{"formula": "L10 FeNi", "sg": "P4/mmm", "xc": "DFT (PBE)", "atomic volume [A^3/atom]": 11.4, "experiment": "volume 11.49 Å³/atom (diffraction)"}
{"formula": "KSnAs", "sg": "P63mc", "xc": "PET-OMat-S (machine-learned potential)", "atomic volume [A^3/atom]": 32.8, "experiment": "volume 31.13 Å³/atom (diffraction)"}
{"formula": "AlNbO6Pb2", "sg": "P4/mmm", "case": "+3% [110] uniaxial strain", "xc": "PET-MAD-S 1.6 (machine-learned potential)", "atomic volume [A^3/atom]": 12.4}
{"formula": "InNaO8W2", "sg": "P2/c", "case": "P2/c configuration, 0% heteroatomic pairs", "xc": "DFT (PBEsol)", "atomic volume [A^3/atom]": 12.4, "experiment": "InNaO8W2 (P2/c): volume 12.27 Å³/atom (diffraction)"}
{"formula": "AsO4Ta", "sg": "Pnna", "xc": "DFT (PBE)", "atomic volume [A^3/atom]": 13.8}
{"formula": "Ca6MgTl", "sg": "R-3m", "case": "(0001) plane strained biaxially by -1.5%", "xc": "r2SCAN meta-GGA", "atomic volume [A^3/atom]": 33.6}
{"formula": "MgTe2Zn", "sg": "R3m", "xc": "BLYP", "atomic volume [A^3/atom]": 34.4}
{"formula": "MgN2Si", "sg": "P3m1", "xc": "DFT (PBEsol)", "atomic volume [A^3/atom]": 10.9}
{"formula": "rhombohedral Bi2Se3", "sg": "R-3m", "xc": "DFT-LDA", "atomic volume [A^3/atom]": 27.4, "experiment": "volume 28.38 Å³/atom (diffraction)"}
{"formula": "N3Na3W", "sg": "Cc", "xc": "MACE-MPA-0 (machine-learned potential)", "atomic volume [A^3/atom]": 15.9, "experiment": "volume 15.37 Å³/atom (293 K, diffraction)"}
{"formula": "B2C3Dy3V2", "sg": "I4/mmm", "xc": "DFT (PBE)", "atomic volume [A^3/atom]": 14.0}
{"formula": "EuGaO3", "sg": "C2/m", "case": "-0.8% [100] uniaxial strain", "xc": "PET-OMat-S (machine-learned potential)", "atomic volume [A^3/atom]": 14.3}